Benchmark for VSn2 (Fddd)

Volume: calculated: HSEsol 19.26 Å³/atom; PBE 20.52 Å³/atom; HSE06 19.81 Å³/atom; BEEF-vdW 20.72 Å³/atom; PBEsol 19.64 Å³/atom; SevenNet-l3i5 (machine-learned potential) 20.55 Å³/atom; MACE-MPA-0 (machine-learned potential) 20.42 Å³/atom; PET-OMAD-S (machine-learned potential) 19.6 Å³/atom; PET-OMat-S (machine-learned potential) 20.49 Å³/atom; r²SCAN 20.15 Å³/atom | lab: 20.24 Å³/atom (diffraction)